In experiments on LuAuSi (P-6m2), the volume is 18.79 Å³/atom (diffraction).
Q: What does r2SCAN+rVV10 give for LuAuSi (space group P-6m2)?
A: The atomic volume is 18.8 A^3/atom.

Task: estimate the DFT-HSE06 result for CsAlSiO4 (space group No. 173).
Answer: calculated band-gap energy 6.48 eV

Task: estimate the DFT-HSE06 result for Rb2Pb(SeO3)2 (space group No. 166).
Answer: calculated lowest direct bandgap 4.76 eV

Q: What does HSE06 defect energies with mass action give for Nb-doped MoTe2 (10^19.3 cm⁻³) grown at 800 °C with an anion share of 0.3 (remark: in holes, at the solubility limit)?
A: The common logarithm of the doping limit per cubic centimetre is 21.03.